Calculated properties

* Ta5S8, Mo_Ta (site 1 of 3) in a sheet, 1-in-10 replacement: DFT (r2SCAN) electron work function 5.9 eV
* WIrRh3Ni3 in P-4m2: hybrid DFT (HSE06) net magnetic moment μ 0.6 μ_B/atom
* Cu2SiS3 in Cmc21, (1 0 0) slab, slab thickness = 10.8 Å: HSEsol calculated band gap 2.8 eV [experiment: bulk Cu2SiS3 (Cc): band gap 2.56 eV (powder)]
* Zr6CuGa2 in P31m, Cd substituting for Ga, 1 in 12: DFT-LDA (remark: doubtful: it includes the strain energy of another functional's geometry) ΔE_sub 1.5 eV